DFT results

Within r²SCAN, Ag1 Cd1 Cu1 S3 Se1 Sn1 [P1] ((010)-plane biaxial strain: -3%) is found to have a V/N of 23.0 Å³ per atom. Ag1 Al1 S4 Zn2 [I$\bar{4}$2m] was studied in r2SCAN+D4, where its V/N equals 20.1 Å³ per atom. Within PBEsol, ordered SrTe$_{0.6}$S$_{0.2}$Se$_{0.2}$ [Cm] is found to have a V/N of 32.8 Å³ per atom. Ga1 P1 Pt5 [P4/mmm] (uniaxial [110] strain of -3%) was studied in rev-vdW-DF2, where its V/N equals 15.1 Å³ per atom. Within r²SCAN, Be1 Cd1 Hg1 S3 [P3m1] is found to have a V/N of 21.7 Å³ per atom. Within r²SCAN, rocksalt CdSe is found to have a V/N of 23.0 Å³ per atom. In the lab, CdSe (P63mc) shows a volume of 28.05 Å³/atom (diffraction). Nb1 Re1 Ta2 [Fm$\bar{3}$m] was studied in PBEsol, where its V/N equals 16.6 Å³ per atom. Within r2SCAN+SOC, ordered Hf$_{0.25}$Ti$_{0.25}$Zr$_{1.5}$Pd [I4mm] is found to have a V/N of 19.4 Å³ per atom. B19′ NiTi (uniaxial [100] strain of -2%) was studied in PET-OMAD-S (machine-learned potential), where its V/N equals 13.2 Å³ per atom. When unstrained NiTi (P21/m) is measured, the volume is 13.68 Å³/atom (diffraction). Within PBEsol, C3 Ge1 Sn1 V3 [Amm2] is found to have a V/N of 14.4 Å³ per atom. C49 HfSi2 [Cmcm] (+1.5% biaxial strain in the (010) plane) was studied in PET-OMat-S (machine-learned potential), where its V/N equals 16.7 Å³ per atom. Experimentally, unstrained HfSi2 (Cmcm) has a volume of 16.23 Å³/atom (diffraction). Within PBEsol, Au1 B3 [P$\bar{6}$m2] is found to have a V/N of 9.3 Å³ per atom. MgHg4Se2Te3 [I-4m2] was studied in N12, where its V/N equals 32.6 Å³ per atom. Ba1 Ga2 Ge1 Mn1 [P4/mmm] was studied in HSE06, where its V/N equals 20.4 Å³ per atom. ordered Ta$_{0.25}$Nb$_{0.75}$Ga [Cm] was studied in r²SCAN, where its V/N equals 16.4 Å³ per atom. Within r²SCAN, Cd1 K1 Li1 S2 [P3m1] is found to have a V/N of 23.3 Å³ per atom. Within WC, Ca3Zn2Ga [P4/mmm] (+0.5% biaxial strain in the (100) plane) is found to have a V/N of 23.6 Å³ per atom. ordered Ba$_{0.75}$Sr$_{0.25}$ [I4/mmm] was studied in PBEsol, where its V/N equals 57.2 Å³ per atom. Within HSE06, Br6 K2 Rb1 Sc1 [R3] is found to have a V/N of 38.8 Å³ per atom. Within HSE06, Cu1 Ga1 I4 [I$\bar{4}$] (under 1.5 GPa) is found to have a V/N of 34.6 Å³ per atom. Measurements on Cu1 Ga1 I4 (I-4) at ambient pressure find a volume of 35.91 Å³/atom (diffraction). Within r²SCAN, Ba1 Y1 Zn4 [C2/m] is found to have a V/N of 23.8 Å³ per atom. Within r²SCAN, Ca1 Cu1 [R$\bar{3}$m] is found to have a V/N of 26.5 Å³ per atom. Within PET-MAD-S 1.6 (machine-learned potential), Cu1 Ru1 Si2 Sr2 [P$\bar{4}$m2] is found to have a V/N of 23.7 Å³ per atom. Cu1 Ir1 Ru1 W1 [Pmmm] was studied in SevenNet-0 (machine-learned potential), where its V/N equals 14.2 Å³ per atom. Within HSE12s, Ag2 Ge1 Hg1 S2 Se2 [Fmm2] is found to have a V/N of 25.0 Å³ per atom. Within AM05, Bi1 I6 Li2 Na1 [R3] is found to have a V/N of 35.9 Å³ per atom. Ga2 In1 P3 [C222$_{1}$] was studied in PBEsol, where its V/N equals 21.7 Å³ per atom. Within MS-B86bl, ordered In$_{0.4}$Al$_{0.6}$As$_{0.6}$P$_{0.4}$ [R3m] (under 1.5 GPa) is found to have a V/N of 23.9 Å³ per atom. ordered TlGaSe$_{1.5}$Te$_{0.5}$ [R3m] ((0001)-plane biaxial strain: +1.6%) was studied in rVV10, where its V/N equals 30.9 Å³ per atom. Within HSE03, LaNb2Ru3 [P4/mmm] is found to have a V/N of 17.8 Å³ per atom. Ag2 Ca1 S2 [I4/mmm] was studied in MS1, where its V/N equals 20.3 Å³ per atom. Within PET-OMAD-S (machine-learned potential), Ag1 Au3 Ta4 Zr4 [I4mm] is found to have a V/N of 18.6 Å³ per atom.